Computed values

formula	space group	case	theory	result	observed
Bi2Te3-type In2Te3	-	-	r2SCAN+D3(BJ)	length of lattice vector a 4.266 angstrom; c-axis lattice parameter 29.41 angstrom; volumetric mass density 6.582 g cm⁻³; average nearest-neighbor distance ⟨d_NN⟩ 2.930 angstrom; d_min(Te–first shell) 2.877 angstrom; maximum first-shell Te–neighbour separation r_max 3.145 angstrom	a = 4.27, c = 29.65 Å (tetradymite type, high-pressure phase); In2Te3 (sphalerite, F-43m): density = 5.8 g/cm³ (high-temperature form)
Ge2O8ScTa	I-4m2, no. 119	-	r²SCAN	length of lattice vector a 6.572 angstrom; c-axis lattice parameter 6.209 angstrom; volumetric mass density 6.182 g cm⁻³; average nearest-neighbor distance ⟨d_NN⟩ 1.795 angstrom	-
Lu2TiO5	C2/c	-	HSE06	length of lattice vector a 11.44 angstrom; b lattice parameter 5.198 angstrom; c-axis lattice parameter 7.402 angstrom; volumetric mass density 7.884 g cm⁻³; average nearest-neighbor distance ⟨d_NN⟩ 2.000 angstrom; ∠(a, c) of the conventional cell 113.8 deg	-
HfSe4Ti	P2/m, no. 10	at p = 2 GPa	r2SCAN+D3(BJ)	length of lattice vector a 5.908 angstrom; b lattice parameter 3.619 angstrom; c-axis lattice parameter 6.267 angstrom; volumetric mass density 6.720 g cm⁻³; average nearest-neighbor distance ⟨d_NN⟩ 2.571 angstrom; d_min(Hf–first shell) 2.630 angstrom	-
Ba2ClN2	C2/c, no. 15	-	PBEsol	length of lattice vector a 15.38 angstrom; b lattice parameter 4.228 angstrom; c-axis lattice parameter 7.110 angstrom; volumetric mass density 4.967 g cm⁻³; average nearest-neighbor distance ⟨d_NN⟩ 2.160 angstrom; ∠(a, c) of the conventional cell 102.0 deg	-
POFCl2	P21/c	at 8 GPa	r2SCAN+D3(BJ)	length of lattice vector a 8.049 angstrom; b lattice parameter 5.319 angstrom; c-axis lattice parameter 8.126 angstrom; volumetric mass density 2.902 g cm⁻³; average nearest-neighbor distance ⟨d_NN⟩ 1.668 angstrom; d_min(P–first shell) 1.453 angstrom	-
BInIrNi2	P4/mmm, no. 123	-	r²SCAN	length of lattice vector a 3.946 angstrom; c-axis lattice parameter 4.052 angstrom; volumetric mass density 11.45 g cm⁻³; average nearest-neighbor distance ⟨d_NN⟩ 2.147 angstrom	-
AgBaGaZn2	Imm2, no. 44	at p = 3 GPa	r²SCAN	length of lattice vector a 4.612 angstrom; b lattice parameter 4.676 angstrom; c-axis lattice parameter 9.963 angstrom; volumetric mass density 6.890 g cm⁻³; average nearest-neighbor distance ⟨d_NN⟩ 2.734 angstrom; d_min(Ag–first shell) 2.619 angstrom	-
O4SiSn	P2/c, no. 13	-	r²SCAN	length of lattice vector a 4.471 angstrom; b lattice parameter 5.376 angstrom; c-axis lattice parameter 4.826 angstrom; volumetric mass density 6.046 g cm⁻³; average nearest-neighbor distance ⟨d_NN⟩ 1.815 angstrom; ∠(a, c) of the conventional cell 93.40 deg	-
Ba2ZnF6	P-3m1	-0.75% uniaxial strain along [0001]	r²SCAN	length of lattice vector a 5.802 angstrom; c-axis lattice parameter 4.464 angstrom; volumetric mass density 5.793 g cm⁻³; average nearest-neighbor distance ⟨d_NN⟩ 2.186 angstrom; d_min(Ba–first shell) 2.745 angstrom; maximum first-shell Ba–neighbour separation r_max 2.905 angstrom	-
MgRuPdIn	F-43m	-2.4% biaxial strain in the (111) plane	r²SCAN	length of lattice vector a 6.281 angstrom; volumetric mass density 9.300 g cm⁻³; average nearest-neighbor distance ⟨d_NN⟩ 2.692 angstrom; d_min(In–first shell) 2.699 angstrom; maximum first-shell In–neighbour separation r_max 2.783 angstrom; out-of-plane strain ε_⊥ for the (111) orientation 1.716 %	-
AsIn5Sb4	I-4, no. 82	-	r²SCAN	length of lattice vector a 10.22 angstrom; c-axis lattice parameter 6.469 angstrom; volumetric mass density 5.585 g cm⁻³; average nearest-neighbor distance ⟨d_NN⟩ 2.748 angstrom	-
Ag2Cl6PbSn	R3, no. 146	-	r²SCAN	length of lattice vector a 7.269 angstrom; c-axis lattice parameter 18.34 angstrom; volumetric mass density 4.479 g cm⁻³; average nearest-neighbor distance ⟨d_NN⟩ 2.673 angstrom	-
HfSiTa	P4/nmm, no. 129	-	r²SCAN	length of lattice vector a 3.805 angstrom; c-axis lattice parameter 7.339 angstrom; volumetric mass density 12.12 g cm⁻³; average nearest-neighbor distance ⟨d_NN⟩ 2.718 angstrom	-
AuNi2Sn	Fm-3m, no. 225	-	r²SCAN	length of lattice vector a 6.138 angstrom; volumetric mass density 12.44 g cm⁻³; average nearest-neighbor distance ⟨d_NN⟩ 2.658 angstrom	-
In5PdZr	P4/mmm, no. 123	-	r²SCAN	length of lattice vector a 4.651 angstrom; c-axis lattice parameter 7.170 angstrom; volumetric mass density 8.261 g cm⁻³; average nearest-neighbor distance ⟨d_NN⟩ 2.870 angstrom	-
Al3InP3Sb	Pmm2, no. 25	+3% equibiaxial strain in (001)	HSE06	length of lattice vector a 4.186 angstrom; b lattice parameter 4.187 angstrom; c-axis lattice parameter 11.14 angstrom; volumetric mass density 3.491 g cm⁻³; average nearest-neighbor distance ⟨d_NN⟩ 2.475 angstrom; d_min(Sb–first shell) 2.628 angstrom	-
wurtzite AlAs	P63mc	-	r²SCAN	length of lattice vector a 4.005 angstrom; c-axis lattice parameter 6.587 angstrom; volumetric mass density 3.700 g cm⁻³; average nearest-neighbor distance ⟨d_NN⟩ 2.456 angstrom; d_min(As–first shell) 2.456 angstrom; maximum first-shell As–neighbour separation r_max 2.466 angstrom	AlAs (zincblende, F-43m): density = 3.76 g/cm³
NbWS4	Amm2	-	r2SCAN+D3(BJ)	length of lattice vector a 12.30 angstrom; b lattice parameter 3.258 angstrom; c-axis lattice parameter 5.614 angstrom; volumetric mass density 5.976 g cm⁻³; average nearest-neighbor distance ⟨d_NN⟩ 2.435 angstrom	-
F6NiPt	R-3, no. 148	-	r²SCAN	length of lattice vector a 4.915 angstrom; c-axis lattice parameter 13.64 angstrom; volumetric mass density 6.422 g cm⁻³; average nearest-neighbor distance ⟨d_NN⟩ 1.954 angstrom	a = 5.005 Å (X-ray diffraction), density = 6.35 g/cm³ (LiSbF6 type, powder)
AlTi2W	P4/mmm, no. 123	-	r²SCAN	length of lattice vector a 3.251 angstrom; c-axis lattice parameter 6.103 angstrom; volumetric mass density 7.894 g cm⁻³; average nearest-neighbor distance ⟨d_NN⟩ 2.739 angstrom	-
Ag5In	C2/m, no. 12	-	PBEsol	length of lattice vector a 5.061 angstrom; b lattice parameter 8.671 angstrom; c-axis lattice parameter 5.077 angstrom; volumetric mass density 10.42 g cm⁻³; average nearest-neighbor distance ⟨d_NN⟩ 2.881 angstrom; ∠(a, c) of the conventional cell 110.7 deg	-
Al2PSb	R3m	at 4 GPa	r²SCAN	length of lattice vector a 4.043 angstrom; c-axis lattice parameter 39.87 angstrom; volumetric mass density 3.649 g cm⁻³; average nearest-neighbor distance ⟨d_NN⟩ 2.430 angstrom; d_min(P–first shell) 2.335 angstrom; maximum first-shell P–neighbour separation r_max 2.427 angstrom	-
CoTa2	I4/mcm, no. 140	-2% equibiaxial strain in (001)	r²SCAN	length of lattice vector a 5.957 angstrom; c-axis lattice parameter 5.042 angstrom; volumetric mass density 15.62 g cm⁻³; average nearest-neighbor distance ⟨d_NN⟩ 2.551 angstrom; d_min(Co–first shell) 2.521 angstrom; maximum first-shell Co–neighbour separation r_max 2.565 angstrom	unstrained CoTa2 (I4/mcm): a = 6.116, c = 4.969 Å (diffraction)
CsKCaH4	I4mm	-	PBEsol	length of lattice vector a 4.453 angstrom; c-axis lattice parameter 14.70 angstrom; volumetric mass density 2.462 g cm⁻³; average nearest-neighbor distance ⟨d_NN⟩ 2.440 angstrom	-
wurtzite-derived Mg2N3P	-	-1% equibiaxial strain in (100)	r²SCAN	length of lattice vector a 9.780 angstrom; b lattice parameter 5.589 angstrom; c-axis lattice parameter 4.645 angstrom; volumetric mass density 3.181 g cm⁻³; average nearest-neighbor distance ⟨d_NN⟩ 1.773 angstrom; d_min(N–first shell) 1.614 angstrom	Mg2N3P (Cmc21): a = 9.759, b = 5.635, c = 4.743 Å (diffraction, on the paper's own axes)
AlB3N4	P-4m2, no. 115	[110] axis strained uniaxially by +1.5%	r²SCAN	length of lattice vector a 2.685 angstrom; c-axis lattice parameter 7.746 angstrom; volumetric mass density 3.433 g cm⁻³; average nearest-neighbor distance ⟨d_NN⟩ 1.631 angstrom; d_min(N–first shell) 1.603 angstrom; maximum first-shell N–neighbour separation r_max 1.611 angstrom	-
zinc-blende CdSe	F-43m, no. 216	-	r²SCAN	length of lattice vector a 6.138 angstrom; volumetric mass density 5.497 g cm⁻³; average nearest-neighbor distance ⟨d_NN⟩ 2.658 angstrom; d_min(Se–first shell) 2.658 angstrom; maximum first-shell Se–neighbour separation r_max 2.658 angstrom	a = 6.05 Å (β (cubic)), density = 5.74 g/cm³ (zincblende, 300 K)
MgO3Si post-perovskite	-	-	r²SCAN	length of lattice vector a 2.684 angstrom; b lattice parameter 9.080 angstrom; c-axis lattice parameter 6.650 angstrom; volumetric mass density 4.114 g cm⁻³; average nearest-neighbor distance ⟨d_NN⟩ 1.843 angstrom; avg. distance from Si to its 6 NNs 1.800 angstrom	MgO3Si (phase not stated): density = 3.18 g/cm³ (given as specific gravity)
Ag2Ga2GeO6	C2/m, no. 12	at p = 6 GPa	PBEsol	length of lattice vector a 5.017 angstrom; b lattice parameter 8.694 angstrom; c-axis lattice parameter 6.083 angstrom; volumetric mass density 6.600 g cm⁻³; average nearest-neighbor distance ⟨d_NN⟩ 1.938 angstrom; d_min(Ga–first shell) 1.955 angstrom	-
Hg2Mg2SSe3	P3m1, no. 156	-	HSE06	length of lattice vector a 4.256 angstrom; c-axis lattice parameter 13.78 angstrom; volumetric mass density 5.523 g cm⁻³; average nearest-neighbor distance ⟨d_NN⟩ 2.567 angstrom; d_min(S–first shell) 2.458 angstrom; maximum first-shell S–neighbour separation r_max 2.584 angstrom	-
F4Tl2V	I4/mmm, no. 139	-	r²SCAN	length of lattice vector a 4.133 angstrom; c-axis lattice parameter 13.99 angstrom; volumetric mass density 7.442 g cm⁻³; average nearest-neighbor distance ⟨d_NN⟩ 2.280 angstrom; d_min(V–first shell) 2.064 angstrom; maximum first-shell V–neighbour separation r_max 2.067 angstrom	-